1. yttrium scandium oxide YScO2 (space group R-3m, rhombohedral): PBEsol calculated E_gap 0.00 eV
2. AgCrCs2CuTe4 (space group Cm, monoclinic): HSE06 calculated E_gap 0.00 eV
3. copper indium selenide CuInSe2 (space group C2, monoclinic): HISS+SOC calculated E_gap 1.15 eV; vs observed: CuInSe2 (phase not stated): band gap 1.04 eV (direct, p-type)
4. BaInO6Te (11-20) surface (space group P312, trigonal), 8.2-Å-thick slab: HISS calculated E_gap 0.00 eV
5. intermetallic V3Ru4Ni (100) surface (space group I4/mmm, tetragonal), 8.4-Å-thick slab: PBEsol calculated E_gap 0.00 eV
6. Mg2Rh3In (space group P4/mmm), (110) surface, 4.4 Å film: r²SCAN+SOC calculated E_gap 0.00 eV
7. niobium tungsten platinum silicide NbW2Pt2Si6 (space group Cm, monoclinic): optB88-vdW calculated E_gap 0.00 eV
8. ordered Sr0.5Ca0.5AuZn (11-20) surface (space group P-3m1, trigonal), 4.5-Å-thick slab: r2SCAN calculated E_gap 0.00 eV
9. platinum gold telluride Pt2AuTe3 (space group P-3m1, trigonal), (0001) surface, 5.1-Å-thick slab: HSE06 calculated E_gap 0.23 eV
10. CN2Zn (110) surface (space group I-42d, tetragonal), 6.2-Å-thick slab: PBEsol (remark: doubtful: the cells may differ in a second way, such as a distortion that only some of them made, so their differences needn't come from the stated change) calculated E_gap 3.48 eV; vs observed: bulk CN2Zn (I-42d): band gap 4.32 eV (indirect gap)
11. intermetallic Fe2Pd8Ag, (100) slab, around 13 Å in thickness, indices relative to the ordered structure's axes, outermost Fe exchanged for Ru: HSE06 calculated E_gap 0.00 eV
12. uranium technetium carbide UTcC2 (space group Pnma, orthorhombic), (001) surface, 5.5-Å-thick slab: r²SCAN+D3(BJ) calculated E_gap 0.00 eV
13. yttrium niobium oxide YNb2O6 (space group C2/m, monoclinic), (010) surface, 5.7-Å-thick slab: HISS calculated E_gap 0.00 eV
14. intermetallic Co8Pt3 (100) surface (space group C2/m, monoclinic), 11.7-Å-thick slab: r2SCAN calculated E_gap 0.00 eV
15. intermetallic FeCo3Ni2 (space group C2/m, monoclinic): HSE12s calculated E_gap 0.00 eV
16. lanthanum copper selenide La6CuSe5 (space group C2/m, monoclinic), (010) surface, 19.1-Å-thick slab: HSE06 calculated E_gap 0.00 eV
17. silver manganese bromide AgMnBr3 (space group C2/m, monoclinic), (010) surface, 12.2-Å-thick slab: HSE06 calculated E_gap 3.80 eV
18. intermetallic ZrCoZn (10-10) surface (space group P-62m, hexagonal), 11.7-Å-thick slab: HSE06 calculated E_gap 0.00 eV
19. ordered Cd0.25Zn0.75Se0.125S0.125Te0.75 (space group Cm, monoclinic): r²SCANh calculated E_gap 1.76 eV
20. lanthanum cobalt germanide LaCoGe3 (space group I4mm, tetragonal): HSE03 calculated E_gap 0.00 eV; vs observed: band gap 0 eV (a metal, no gap)
21. Co2O7P2 (010) surface (space group P21/c, monoclinic), 14.5-Å-thick slab: r2SCAN (remark: not the ground state) calculated E_gap 1.44 eV
22. palladium nickel fluoride Pd2NiF8 (space group C2/m, monoclinic), (100) surface, 8.9-Å-thick slab: PBEsol (remark: not the ground state) calculated E_gap 0.00 eV
23. intermetallic VW2 (001) surface (space group I4/mmm, tetragonal), 4.6-Å-thick slab: LDA calculated E_gap 0.00 eV
24. Pd2AgCu3, (101) film, about 8 Å thick ({310} on the underlying cubic axes), with Li for the outermost Cu: HISS calculated E_gap 0.00 eV